DFT results

r2SCAN+rVV10 gives the (11-23) surface of BaGeO3 (R-3) an ionization energy (IE) calculated with a semilocal XC functional of 6.63 eV and an electron affinity Eea calculated with a semilocal XC functional of 2.76 eV.
r2SCAN meta-GGA gives CaHF (P42/mmc) an average volume per atom of 13.3 Å3/atom.
HSE (25% exact exchange in Si, 33% in Ge) defect energies in mass action predicts that Si grown at 1000 °C and doped with Ga to 10^18.9 cm⁻³ has a log₁₀(p/cm⁻³) of 18.70.
HSE06 hybrid DFT gives vacancy-ordered double perovskite Rb2TeBr6 (Fm-3m) a calculated min. direct gap of 2.76 eV.
Experimentally, GeSe (Pnma) has a smallest direct gap of 1.21 eV (orthorhombic layered, 300 K, photoreflectance). r2SCAN+D4 predicts that alpha-GeSe (Pnma, no. 62) has a calculated min. direct gap of 1.08 eV.
In the lab, KH3F4 (phase not stated) shows a formation enthalpy of -373 kcal/mol (298 K). r2SCAN meta-GGA predicts that KH3F4 (R3, no. 146) has a formation energy of -2.05 eV atom⁻¹.
r2SCAN+rVV10 predicts that TiMg4Pb3O12 (P1, no. 1) has an average volume per atom of 11.5 Å3/atom.
When Ga2CdS4 (I-4) is measured, the smallest direct gap is 3.25 eV (thiogallate, 300 K, forbidden transition, optical). HSE06 hybrid DFT predicts that defect chalcopyrite Ga2CdS4 (I-4, no. 82) has a calculated min. direct gap of 3.30 eV.
DFT (PBE) predicts that the (001) facet of RuCsGe (P4/nmm, no. 129) has a specific surface energy of 0.04 J/m2.
r2SCAN meta-GGA gives the (112) surface of ZrAlSi (I41/amd) a specific surface energy of 1.52 J/m2.
r2SCAN meta-GGA predicts that Ti3Cd2 (P-3m1) has an average volume per atom of 18.7 Å3/atom.
r2SCAN+rVV10 gives TaOCl2 (C2/m, no. 12) an average volume per atom of 19.9 Å3/atom.
r2SCAN+rVV10 gives HgBeO2 (P42/mmc) a D_calc of 4.61 g/cm3 and a cohesive energy of 4.08 eV atom⁻¹.
r2SCAN+rVV10 predicts that the (110) facet of In2Rb4O3 (C2/m, no. 12) has an ionization energy (IE) calculated with a semilocal XC functional of 1.85 eV and an electron affinity Eea calculated with a semilocal XC functional of 0.77 eV.
r2SCAN+rVV10 predicts that RbTa2AsS2 (R-3m) (no spin) has a formation energy of -0.93 eV atom⁻¹.
PET-MAD corrected by r2SCAN+U, by classical dynamics predicts that NiRb2F6 (Fm-3m, no. 225) (remark: an upper limit) has a log₁₀ D*_F (800 K, perfect crystal, MD with DFT-corrected potential, value or upper limit) of -8.50 cm²/s and a logarithm of the fluorine ion conductivity (or its upper limit) in the pristine crystal at 800 K of -3.59 log₁₀ of S/cm.
HSE06 hybrid DFT predicts that rock-salt CsF (Fm-3m) has a calculated min. direct gap of 7.49 eV.
Experimentally, Zn4B6O13 (I-43m) has a band gap of 5.71 eV (UV cutoff edge in transmission). r2SCAN meta-GGA predicts that Zn4B6O13 (I-43m, no. 217) has a calculated energy band gap of 4.07 eV.
DFT (PBEsol) gives Ga3InAs3Sb at +1.7% strain an excess energy over the binary phases of 53.1 meV/atom.
r2SCAN meta-GGA gives InLuBaO4 (Pnma, no. 62) a shallow-donor binding energy in the hydrogenic effective-mass approximation of 27.18 meV, a donor Bohr radius of 16.8 Å and an ε_static (point-charge screening) of 15.6.
DFT (PBE) predicts that the (110) facet of Pd2B (I4/mcm, no. 140) has a workfunction of 4.00 eV.
r2SCAN meta-GGA predicts that PtSi53 (R3m, no. 160) has a calculated energy band gap of 0.00 eV.
DFT (PBEsol) gives Al2Ga2As3P (thickness 1.15 um, dopant conc. 1E+15 cm-3) an excess energy over the binary phases of 16.0 meV/atom.
RPBE gives the (111) surface of PtAlSi (F-43m) an energy of hydrogen adsorption with the revised Perdew–Burke–Ernzerhof (RPBE) functional of -0.36 eV, a CO adsorption energy (RPBE) of -0.63 eV and a RPBE adsorption energy difference ΔE_H − ΔE_CO of 0.27 eV.
VASP (PBEsol with hybrid band edges) gives GaN incorporating 24% AlN and 10^16 magnesium atoms per cm³, grown at 950 °C with anion share 1 under a hydrogen pressure of 10^0 bar and subsequently heat-treated at 950 °C (remark: hydrogen from H2 or its compound with the anion, whichever gives it the lower chemical potential) an acceptor level above the valence band maximum of 0.695 eV.
r2SCAN meta-GGA gives Co2EuGeSi (I4mm, no. 107) an average volume per atom of 15.9 Å3/atom.
r2SCAN meta-GGA gives Fe2ThGeSi (I4mm, no. 107) a site magnetic moment (max.) of 2.46 μ_B, a volume magnetization μ0M of 0.00 T, an absolute DOS spin polarization at EF of 0.0 % and an energy change from FM to the most stable non-FM ordering of -28.2 meV per magnetic atom.
HSE06 hybrid DFT predicts that kermesite (Sb2OS2) has a calculated min. direct gap of 1.96 eV.
r2SCAN+rVV10 gives the (001) facet of LaOI (P4/nmm, no. 129) an ionization potential of 6.82 eV.
r2SCAN+U predicts that SnFeSr2O6 (P4/mmm, no. 123) has a D_calc of 5.94 g/cm3, an energy relative to the most stable decomposition products of 41 meV/atom and a DOS at EF of 0.06 per eV per atom.
r2SCAN meta-GGA gives U2Pt2In (P4/mbm) a D_calc of 14.41 g/cm3, an energy relative to the most stable decomposition products of -19 meV/atom, a cohesive energy of 5.74 eV atom⁻¹ and a DOS at EF of 1.02 per eV per atom.
r2SCAN meta-GGA predicts that PdLaGeSi2 (I4mm, no. 107) has an average volume per atom of 19.1 Å3/atom.